Calculated properties

MACE-MPA-0 (machine-learned potential) predicts that Fe3Au2 [P4/mmm] has a bulk elastic modulus of 145 GPa. MACE-MPA-0 (machine-learned potential) predicts that PdAgZnAl [P-43m, #215] has a bulk elastic modulus of 109 GPa. SevenNet-0 (machine-learned potential) gives MnCuCoAl [F-43m, #216] a bulk elastic modulus of 122 GPa. PET-OMAD-S (machine-learned potential) predicts that Nb2PbC [P63/mmc] has a bulk elastic modulus of 143 GPa. DFT (PBEsol) predicts that TiMo2 [P6_3/mmc, #194] has a bulk elastic modulus of 208 GPa. PET-OMat-S (machine-learned potential) gives NiAg2Cu5 [Pmmm, #47] a bulk elastic modulus of 130 GPa. DFT (r2SCAN) gives Nb3W2 [C2/m] a bulk elastic modulus of 226 GPa. When BaSnO3 (cubic perovskite, Pm-3m) is measured, the bulk modulus is 176 GPa (powder, 300 K, high-pressure synchrotron x-ray diffraction). DFT (PBEsol) predicts that perovskite barium stannate (P = 2 GPa) has a bulk elastic modulus of 160 GPa. EAM (force field) predicts that L12 Cu3Al [Pm-3m, #221] has a bulk elastic modulus of 86 GPa. DFT (PBEsol) gives Na2SiSe3 [Cmc21] a bulk elastic modulus of 25 GPa. DFT (r2SCAN) predicts that RbNa2Bi [Pmmn, #59] has a bulk elastic modulus of 11 GPa. DFT (r2SCAN) predicts that In6C3N2 [R-3m, #166] has a bulk elastic modulus of 114 GPa. DFT (PBEsol) predicts that FeIr2Al4 [I4/mmm] (on the lattice of FeCo2Al4) has a bulk elastic modulus of 301 GPa. DFT (r2SCAN) predicts that CaCu2Al [R-3m, #166] has a bulk elastic modulus of 62 GPa. PET-OMat-S (machine-learned potential) gives YAgAl [Imm2] a bulk elastic modulus of 73 GPa. DFT (PBEsol) gives InAl4P4Sb [Imm2, #44] a bulk elastic modulus of 75 GPa. DFT (r2SCAN) gives MgB2S4 [I4/m, #87] a bulk elastic modulus of 42 GPa. DFT (PBEsol) gives Ga4AlBN6 [R3, #146] a bulk elastic modulus of 209 GPa. DFT (r2SCAN) gives SnTe3 [P4/nmm] a bulk elastic modulus of 45 GPa. DFT (PBEsol) predicts that UNiCu4 [F-43m, #216] has a bulk elastic modulus of 171 GPa. EAM (force field) predicts that AgAl5 [P4/mmm, #123] has a bulk elastic modulus of 87 GPa. PET-OMat-S (machine-learned potential) gives PbGd2NiO5 [Immm, #71] a bulk elastic modulus of 127 GPa. hybrid DFT (HSE06) gives NbMoAuAl5 [Pmm2, #25] a bulk elastic modulus of 150 GPa. DFT (PBEsol) gives Rh6Zn3Al2Ga [Cmmm, #65] a bulk elastic modulus of 208 GPa. PET-OMat-S (machine-learned potential) gives Ga4Al3P4As3 [Imm2] a bulk elastic modulus of 71 GPa. DFT (PBEsol) gives Mg3TaO4 [Cmmm, #65] (keeping the Mg3VO4 lattice) a bulk elastic modulus of 210 GPa. DFT (r2SCAN) predicts that Ta2HfSiC4 [P3m1, #156] has a bulk elastic modulus of 192 GPa. SevenNet-0 (machine-learned potential) gives antifluorite potassium oxide a bulk elastic modulus of 27 GPa. r2SCAN+D3(BJ) predicts that C14H8Se2 [P2_1/c, #14] (keeping the C14H8S2 lattice) has a bulk elastic modulus of 18 GPa. PET-OMat-S (machine-learned potential) predicts that Ge4Sn2Te3Se3 [C2/m, #12] has a bulk elastic modulus of 28 GPa. rVV10 predicts that MnGeI4 [C2/m, #12] has a bulk elastic modulus of 20 GPa. SevenNet-l3i5 (machine-learned potential) predicts that Co6IrPt [P4/mmm] has a bulk elastic modulus of 217 GPa.